DFT results

| Crystal | Symmetry | System | Functional | Remark | Result | measured |
|---|---|---|---|---|---|---|
| Ca3WO6 | P21/c | - | r2SCAN with the gap of HSE06, with independent particles | - | film's extinction coefficient k at 365 nm 0.00; film's refractive index n at 365 nm 2.18 | - |
| chalcopyrite magnesium silicon arsenide | I-42d | - | r2SCAN+rVV10 | - | lattice thermal conductivity along a at 300 K by the Boltzmann equation in r2SCAN 19.63 W/(m K); lattice thermal conductivity along b at 300 K by the Boltzmann equation in r2SCAN 19.63 W/(m K); lattice thermal conductivity along c at 300 K by the Boltzmann equation in r2SCAN 19.81 W/(m K); free path beyond which half of the heat is carried at 300 K by the Boltzmann equation in r2SCAN 217.2 nm; mean lattice thermal conductivity with one isotope of each element at 300 K by the Boltzmann equation in r2SCAN 19.91 W/(m K); share of the heat-carrying phonons' scattering that is by four-phonon collisions at 300 K by the Boltzmann equation in r2SCAN 11.0 % | - |
| monoclinic GeSiS3 | P2_1/c | gap: HSE06, wavelength: 193, period: 100, width: 30, height: 150 | an index that was given by hand | with an index that was given by hand | wire-grid extinction ratio at 193 nm 27.5 dB; wire-grid transmittance at 193 nm 28 %; film's refractive index n at 193 nm 1.96; film's extinction coefficient k at 193 nm 1.53 | - |
| triclinic Cu5O10P2 | P-1 | - | r2SCAN+U | - | density 4.76 g/cm³ | - |
| monoclinic dysprosium pyrogermanate | C2/m | - | HSE06 | - | formation energy -2.72 eV per atom | - |
| pseudobrookite ferric titanate | - | - | r2SCAN+U | - | free path beyond which half of the heat is carried at 300 K by the Boltzmann equation in r2SCAN+U 87.9 nm; share of the heat-carrying phonons' scattering that is by four-phonon collisions at 300 K by the Boltzmann equation in r2SCAN+U 8.1 % | - |
| hexagonal lithium nitride | P6_3/mmc | - | AMSET without the carriers' screening of phonons (r2SCAN's bands fitted to HSE06's, with spin-orbit coupling) | - | share of polar phonons in the pure crystal's scattering of electrons at 600 K 99 %; ratio of the best axis's peak power factor with electrons at 600 K by AMSET to the worst axis's at that doping 1.5; peak power factor with electrons at 600 K by AMSET along the best axis 7.0 μW/(cm K²); conductivity with 10¹⁹ electrons per cm³ at 600 K by AMSET 51 S/cm; mobility with 10¹⁹ electrons per cm³ at 600 K by AMSET 32 cm²/(V s) | - |
| half-Heusler SnPtTh | - | - | r2SCAN+rVV10 | - | shear modulus 47 GPa; Young's modulus 125 GPa | - |
| tetragonal VTiScO4 | P4_1 | - | r2SCAN+U | - | shear modulus 49.8 GPa; Young's modulus 137 GPa | - |
| rhombohedral Bi3LiO6 | R3 | - | r2SCANh | - | theoretical band gap 3.09 eV | - |
| SrB2O4 | Pbcn | - | HSE06 | - | theoretical least direct gap 6.94 eV; theoretical band gap with spin-orbit coupling 6.84 eV | - |
| monoclinic USrBa2O6 | P2_1/c | - | phonons at Γ and the response to a field (r2SCAN) | - | static permittivity, as AMSET was given it 15.5; polar phonon's effective energy 45 meV | - |
| AuZn3 | Pm-3n | - | r2SCAN | - | net magnetic moment 0.00 μB per atom | - |
| monoclinic TeOF2 | P2_1 | - | r2SCAN+rVV10 | - | density 5.16 g/cm³; energy above competing phases -6 meV/atom; cohesive energy 3.65 eV/atom | - |
| La2TeS2 | P-3m1 | - | HSE06+D3 | - | formation energy -2.33 eV per atom | - |
| tetragonal Ga3Ta5 | I4/mcm | - | r2SCAN | - | shear modulus 94 GPa; Young's modulus 242 GPa | - |
| rhombohedral Ta4C2N | R-3m | - | r2SCAN | - | net magnetic moment 0.00 μB per atom | - |
| cubic PtTi2 | Fd-3m | (111) facet | r2SCAN | - | surface energy 2.10 J/m² | - |
| tetragonal AlHg2CuS4 | I-42m | - | a fit to the RPA's screening (on r2SCAN's bands) | - | inverse range of the screening 1.25 Å⁻¹ | - |
| orthorhombic lead(II) oxide | - | - | HSE06+D3 | - | volume 18.5 Å³ per atom | volume = 19.30 Å³/atom (diffraction) |
| MgNiF6 | R-3 | - | r2SCAN | - | bulk modulus 45 GPa | - |
| tetragonal AlZn2AgTe4 | I-42m | (102) facet | r2SCAN | - | surface energy 0.33 J/m² | - |
| trigonal palladium metaarsenate | P-31m | (0001) facet | r2SCAN | - | ionization potential 5.94 eV | - |
| tetragonal Al2ZrSi | I-4m2 | - | r2SCAN | - | density 4.38 g/cm³; energy above competing phases 52 meV/atom; cohesive energy 4.85 eV/atom; states at Fermi level 0.21 per eV per atom | - |
| orthorhombic calcium hafnate | - | - | QSGW | - | theoretical band gap 8.29 eV | - |
| tavorite-type vanadium fluorophosphate | - | - | HSE06 | - | theoretical band gap 2.87 eV | - |
| tetragonal potassium tetraperoxotantalate | I-42m | - | HSE06 | - | theoretical band gap 5.46 eV | - |
| KAg3S2 | Fd-3m | - | r2SCAN+rVV10 | - | formation energy -0.47 eV per atom | - |
| BaCu8Mg2V6O26 | Pm | - | r2SCAN+U | - | volume 12.3 Å³ per atom | - |
| trigonal PdNa2C2 | P-3m1 | - | HSE06 | - | theoretical band gap 1.46 eV | smallest direct gap = 2.09 eV (powder, diffuse reflectance) |
| rhombohedral beryllium phosphorus nitride | R-3 | - | r2SCAN | - | lattice thermal conductivity along a at 300 K by the Boltzmann equation in r2SCAN 79.39 W/(m K); lattice thermal conductivity along b at 300 K by the Boltzmann equation in r2SCAN 79.39 W/(m K); lattice thermal conductivity along c at 300 K by the Boltzmann equation in r2SCAN 124.59 W/(m K); free path beyond which half of the heat is carried at 300 K by the Boltzmann equation in r2SCAN 427.8 nm; mean lattice thermal conductivity with one isotope of each element at 300 K by the Boltzmann equation in r2SCAN 94.57 W/(m K); share of the heat-carrying phonons' scattering that is by four-phonon collisions at 300 K by the Boltzmann equation in r2SCAN 1.4 % | - |
| hexagonal SnRb8O6 | P6_3cm | - | r2SCAN | - | density 4.08 g/cm³; energy above competing phases 21 meV/atom; cohesive energy 3.13 eV/atom | - |